Computed values

Mn$_{2}$CrTe$_{6}$ (C2/m) by PBEsol+DMFT → largest lasting moment of a d shell in the paramagnet 3.154 μB, largest instantaneous moment of a d shell 3.404 μB
NpCuSbO (P4/nmm), +1.8% shear strain between [110] and [001] by hybrid DFT (HSE06) → net moment 0.81 μB/atom
NbWMoS6 (P3m1) by DFT-LDA → energy of formation -1.11 eV/atom
CoSi$_{2}$ (C2/m) by DFT (r2SCAN) → volume 12.4 Å³/atom; vs experiment: CoSi2 (Fm-3m): volume 12.87 Å³/atom (diffraction)
YFeCd$_{5}$ (P4/mmm), on the lattice of YFeIn5 by hybrid DFT (HSE06) → net moment 0.00 μB/atom
CaMgPH (R-3m), +1% biaxial strain in the (0001) plane by PET-MAD-S 1.6 (machine-learned potential) → energy relative to the unstrained cell 1.388 meV/atom, mean in-plane stress, positive in tension 1.190 GPa
C8H18N4O6 (P21/c) by r2SCAN+rVV10 → mean electron mass 4.59 m_e
vysotskite (PdS), -1.2% uniaxial strain along [100] by hybrid DFT (HSE06) → theoretical band gap 0.83 eV; vs experiment: unstrained PdS (P42/m): optical gap 1.6 eV (at an unstated temperature)
YIrGe2 (Cmcm), at 9 GPa by hybrid DFT (HSE06) → density of states within about 0.2 eV of the Fermi level 0.334 states/eV per atom
K$_{2}$SI$_{3}$Br$_{3}$ (Fmm2), +0.8% biaxial strain in the (001) plane by rMS-RPBEl → theoretical smallest direct gap 1.408 eV
ordered Rb2Te0.5S0.5Se2 (Cm), +2.4% biaxial strain in the (100) plane, other dimensions held by DD-RSH-CAM → theoretical band gap 2.39 eV
Rb$_{2}$GeBr$_{2}$I$_{2}$ (I4/mmm) by DFT (PBEsol) (remark: without LO-TO splitting) → top optical phonon 98 cm-1